When Se0.5Te0.5 (alloy, P3121) is measured, the optical gap is 0.75 eV (approximate, nominal composition, optical absorption).
Q: What does derived from G0W0 from r2SCAN give for TeSe (space group P1)?
A: The calculated E_g (G0W0) is 1.02 eV.

Task: estimate the derived from G0W0 from r2SCAN result for Nb₃TeI₇ (space group P3m1, #156) (gap: G0W0, wavelength: 1064, thickness: 500).
Answer: calculated E_g (G0W0) 1.08 eV

Measurements on HfGeTe4 (Cmc21) find an optical gap of 0.6 eV (assuming an indirect gap, at room temperature, from a Tauc plot of absorption).
Task: estimate the derived from G0W0 from r2SCAN result for HfGeTe₄ (space group Cmc2₁, #36).
Answer: calculated E_g (G0W0) 0.85 eV

Measurements on GaSb (F-43m) find a band gap of 0.81 eV (zincblende, 4 K).
Task: estimate the derived from G0W0 from r2SCAN result for zinc-blende GaSb (space group F-43m).
Answer: calculated E_g (G0W0) 0.92 eV